With GGA-PBEsol, we obtain for RhPdCu6 in P4/mmm (on the lattice of RhNiCu6) a phonon-limited basal-plane resistivity at 300 K of 6.302 micro-ohm cm, an e-ph resistivity at 300 K (I ∥ c) of 5.652 micro-ohm cm, a λ$_e$-ph of 0.177 and a conduction-electron mean free path at 300 K of 16.23 nm.
With r²SCAN, we obtain for hexagonal Al$_3$PtTa$_2$ in P6$_3$/mmc a phonon-limited basal-plane resistivity at 300 K of 32.15 micro-ohm cm, an e-ph resistivity at 300 K (I ∥ c) of 11.85 micro-ohm cm, a λ$_e$-ph of 0.159 and a conduction-electron mean free path at 300 K of 12.71 nm.
Calculations on Al (uniaxially strained by -3.6% along [111]) with r²SCAN (remark: doubtful: the cell may not be fully relaxed) yield a phonon-limited basal-plane resistivity at 300 K of 1.851 micro-ohm cm, an e-ph resistivity at 300 K (I ∥ c) of 2.018 micro-ohm cm, a λ$_e$-ph of 0.341 and a conduction-electron mean free path at 300 K of 30.24 nm. Measurements on unstrained Al (Fm-3m) find a resistivity of 2.8 μΩ cm (bulk value), a resistivity of 2.67 μΩ cm (bulk) and an electron–phonon coupling constant of 0.42 (inversion of superconducting tunnelling spectra).
Calculations on tetragonal Mg$_2$BaGe$_2$ in I4/mmm with r²SCAN (remark: doubtful) yield a phonon-limited basal-plane resistivity at 300 K of 68.72 micro-ohm cm, an e-ph resistivity at 300 K (I ∥ c) of 61.26 micro-ohm cm, a λ$_e$-ph of 0.230 and a conduction-electron mean free path at 300 K of 10.58 nm.
Calculations on ScIr2Al3 in P6/mmm (on the lattice of YIr2Al3) with r²SCAN yield a phonon-limited basal-plane resistivity at 300 K of 59.34 micro-ohm cm, an e-ph resistivity at 300 K (I ∥ c) of 15.56 micro-ohm cm, a λ$_e$-ph of 0.893 and a conduction-electron mean free path at 300 K of 4.952 nm.
With GGA-PBEsol, we obtain for Cu3Al in R-3m a phonon-limited basal-plane resistivity at 300 K of 5.040 micro-ohm cm, an e-ph resistivity at 300 K (I ∥ c) of 4.158 micro-ohm cm, a λ$_e$-ph of 0.217 and a conduction-electron mean free path at 300 K of 21.59 nm.
With GGA-PBEsol, we obtain for tetragonal MgCa$_4$Ba in P4/mmm a phonon-limited basal-plane resistivity at 300 K of 39.43 micro-ohm cm, an e-ph resistivity at 300 K (I ∥ c) of 66.57 micro-ohm cm, a λ$_e$-ph of 0.335 and a conduction-electron mean free path at 300 K of 6.252 nm.
With GGA-PBEsol, we obtain for tetragonal PdTaGe$_2$ in P4/nmm (constrained to the TaCuGe$_2$ lattice) a phonon-limited basal-plane resistivity at 300 K of 34.41 micro-ohm cm, an e-ph resistivity at 300 K (I ∥ c) of 82.72 micro-ohm cm, a λ$_e$-ph of 0.456 and a conduction-electron mean free path at 300 K of 6.211 nm.
Calculations on hexagonal Ag$_3$Au in P-6m2 with r²SCAN yield a phonon-limited basal-plane resistivity at 300 K of 2.526 micro-ohm cm, an e-ph resistivity at 300 K (I ∥ c) of 3.268 micro-ohm cm, a λ$_e$-ph of 0.187 and a conduction-electron mean free path at 300 K of 33.81 nm.
With r²SCAN, we obtain for rhombohedral AlAg$_2$Sr in R3m (constrained to the SrAg$_2$Zn lattice) a phonon-limited basal-plane resistivity at 300 K of 12.66 micro-ohm cm, an e-ph resistivity at 300 K (I ∥ c) of 82.19 micro-ohm cm, a λ$_e$-ph of 0.467 and a conduction-electron mean free path at 300 K of 7.534 nm.
Calculations on tetragonal AlZr$_2$Ti in I4/mmm with r²SCAN yield a phonon-limited basal-plane resistivity at 300 K of 36.58 micro-ohm cm, an e-ph resistivity at 300 K (I ∥ c) of 92.86 micro-ohm cm, a λ$_e$-ph of 0.581 and a conduction-electron mean free path at 300 K of 3.141 nm.
With r²SCAN, we obtain for tetragonal PdRh$_2$Hf in P4/mmm a phonon-limited basal-plane resistivity at 300 K of 13.36 micro-ohm cm, an e-ph resistivity at 300 K (I ∥ c) of 13.48 micro-ohm cm, a λ$_e$-ph of 0.328 and a conduction-electron mean free path at 300 K of 7.498 nm.
Calculations on tetragonal Sn$_2$Y$_4$N in I4/mmm with r²SCAN yield a phonon-limited basal-plane resistivity at 300 K of 144.7 micro-ohm cm, an e-ph resistivity at 300 K (I ∥ c) of 139.9 micro-ohm cm, a λ$_e$-ph of 0.671 and a conduction-electron mean free path at 300 K of 2.022 nm.
With GGA-PBEsol, we obtain for tetragonal PtSi in P4/nmm a phonon-limited basal-plane resistivity at 300 K of 10.14 micro-ohm cm, an e-ph resistivity at 300 K (I ∥ c) of 8.357 micro-ohm cm, a λ$_e$-ph of 0.166 and a conduction-electron mean free path at 300 K of 26.17 nm. In the lab, PtSi (Pnma) shows a resistivity of 28 μΩ cm. In the lab, PtSi (phase not stated) shows a resistivity of 28 μΩ cm (single crystal, high-purity bulk).
Calculations on tetragonal Pt$_2$YCa in P4/mmm with r²SCAN yield a phonon-limited basal-plane resistivity at 300 K of 6.749 micro-ohm cm, an e-ph resistivity at 300 K (I ∥ c) of 6.993 micro-ohm cm, a λ$_e$-ph of 0.208 and a conduction-electron mean free path at 300 K of 17.89 nm.
With r²SCAN, we obtain for trigonal SnNbHfC in P-3m1 a phonon-limited basal-plane resistivity at 300 K of 14.72 micro-ohm cm, an e-ph resistivity at 300 K (I ∥ c) of 66.90 micro-ohm cm, a λ$_e$-ph of 0.414 and a conduction-electron mean free path at 300 K of 8.579 nm.